Calculated properties

Cr2C in Pnnm by r²SCAN → largest atomic magnetic moment 1.89 μB, J<sub>s</sub> 0.00 T, spin polarization ratio at the Fermi energy (absolute value) 0.00 %, FM stabilisation energy against the most favourable competing order -76 meV per magnetic atom
Ru<sub>3</sub>GdNaSi<sub>3</sub> in P4/nmm by r²SCAN (remark: the magnetic order is undecided) → largest atomic magnetic moment 7.06 μB, J<sub>s</sub> 0.58 T, spin polarization ratio at the Fermi energy (absolute value) 12 %, FM stabilisation energy against the most favourable competing order 0.0 meV per magnetic atom
Mg8Hg23RhSe32 in P-42m by r2SCAN+rVV10 → largest atomic magnetic moment 1.61 μB, J<sub>s</sub> 0.00 T, FM stabilisation energy against the most favourable competing order -6 meV per magnetic atom
CrSr<sub>3</sub>O<sub>5</sub> in P4/ncc by r²SCAN → largest atomic magnetic moment 1.47 μB, J<sub>s</sub> 0.00 T, FM stabilisation energy against the most favourable competing order -1 meV per magnetic atom
Ce<sub>2</sub>BaO<sub>4</sub> in Cmcm by r²SCAN (remark: the magnetic order is undecided) → largest atomic magnetic moment 0.88 μB, J<sub>s</sub> 0.00 T, spin polarization ratio at the Fermi energy (absolute value) 0.00 %, FM stabilisation energy against the most favourable competing order 0.0 meV per magnetic atom
Fe2GeB2 in Cmmm by r²SCAN → largest atomic magnetic moment 1.70 μB, J<sub>s</sub> 0.82 T, spin polarization ratio at the Fermi energy (absolute value) 9 %, FM stabilisation energy against the most favourable competing order 20 meV per magnetic atom
Bi<sub>3</sub>Ti<sub>10</sub>O<sub>5</sub> in C2/m by r²SCAN → largest atomic magnetic moment 0.33 μB, J<sub>s</sub> 0.00 T, spin polarization ratio at the Fermi energy (absolute value) 0.00 %, FM stabilisation energy against the most favourable competing order -5.2 meV per magnetic atom
TcTa<sub>16</sub>Ba<sub>7</sub>O<sub>48</sub> in Cm by r²SCAN (remark: the magnetic order is undecided) → largest atomic magnetic moment 3.19 μB, J<sub>s</sub> 0.00 T
V<sub>2</sub>HfGaN<sub>2</sub> in P6<sub>3</sub>/mmc by r²SCAN → largest atomic magnetic moment 1.34 μB, J<sub>s</sub> 0.00 T, spin polarization ratio at the Fermi energy (absolute value) 0.00 %, FM stabilisation energy against the most favourable competing order -116.6 meV per magnetic atom
VNiPt2 in P4/mmm by r²SCAN → largest atomic magnetic moment 1.58 μB, J<sub>s</sub> 0.25 T, spin polarization ratio at the Fermi energy (absolute value) 90 %, FM stabilisation energy against the most favourable competing order 28 meV per magnetic atom
TaCa<sub>6</sub>O<sub>8</sub> in Fm-3m by r²SCAN (remark: the magnetic order is undecided) → largest atomic magnetic moment 0.07 μB, J<sub>s</sub> 0.01 T, spin polarization ratio at the Fermi energy (absolute value) 19 %
L12 Au<sub>3</sub>Ni by r²SCAN → largest atomic magnetic moment 0.46 μB, J<sub>s</sub> 0.00 T, spin polarization ratio at the Fermi energy (absolute value) 0.00 %, FM stabilisation energy against the most favourable competing order -7 meV per magnetic atom
V<sub>2</sub>SiO<sub>4</sub> in Imma by r²SCAN → largest atomic magnetic moment 2.11 μB, J<sub>s</sub> 0.00 T, FM stabilisation energy against the most favourable competing order -347 meV per magnetic atom
IrRu<sub>7</sub>O<sub>16</sub> in Immm by r²SCAN → largest atomic magnetic moment 0.70 μB, J<sub>s</sub> 0.03 T, spin polarization ratio at the Fermi energy (absolute value) 6 %, FM stabilisation energy against the most favourable competing order -19 meV per magnetic atom
C15 Fe<sub>2</sub>Ti by r²SCAN → largest atomic magnetic moment 2.49 μB, J<sub>s</sub> 0.99 T, spin polarization ratio at the Fermi energy (absolute value) 6 %; vs lab value: Fe2Ti (P63/mmc): ordered moment = 1.4 μB (for Fe, the largest, on the 6h site, at 4 K)
Ti<sub>3</sub>K<sub>2</sub>O<sub>6</sub> in P2<sub>1</sub>/m by r²SCAN → largest atomic magnetic moment 0.41 μB, J<sub>s</sub> 0.00 T
MnYGe<sub>2</sub> in Cmcm by r²SCAN → largest atomic magnetic moment 2.97 μB, J<sub>s</sub> 0.00 T, spin polarization ratio at the Fermi energy (absolute value) 0.00 %, FM stabilisation energy against the most favourable competing order -30 meV per magnetic atom
GdSiPN<sub>4</sub> in I-4 by r²SCAN (remark: the magnetic order is undecided) → largest atomic magnetic moment 6.91 μB, J<sub>s</sub> 0.95 T, FM stabilisation energy against the most favourable competing order 0.0 meV per magnetic atom
Co3Al2Si in P-3m1 by r²SCAN → largest atomic magnetic moment 0.66 μB, J<sub>s</sub> 0.26 T, spin polarization ratio at the Fermi energy (absolute value) 55 %, FM stabilisation energy against the most favourable competing order 9 meV per magnetic atom
MnGeO<sub>4</sub> in Pbcn by r2SCAN+rVV10 → largest atomic magnetic moment 2.39 μB, J<sub>s</sub> 0.00 T, FM stabilisation energy against the most favourable competing order -10 meV per magnetic atom
MnNi<sub>3</sub>O<sub>6</sub> in R3 by r2SCAN+U → largest atomic magnetic moment 2.54 μB, J<sub>s</sub> 0.13 T, FM stabilisation energy against the most favourable competing order -27.9 meV per magnetic atom
NiLaO<sub>2</sub> in P4/mmm by r²SCAN → largest atomic magnetic moment 0.97 μB, J<sub>s</sub> 0.00 T, spin polarization ratio at the Fermi energy (absolute value) 0.00 %, FM stabilisation energy against the most favourable competing order -76 meV per magnetic atom
VB2O4 in C2/c by HSE06 → largest atomic magnetic moment 2.18 μB, J<sub>s</sub> 0.00 T, FM stabilisation energy against the most favourable competing order -246 meV per magnetic atom
V<sub>4</sub>Y<sub>3</sub>O<sub>12</sub> in P2<sub>1</sub> by r²SCAN (remark: the magnetic order is undecided) → largest atomic magnetic moment 1.23 μB, J<sub>s</sub> 0.22 T, FM stabilisation energy against the most favourable competing order -3 meV per magnetic atom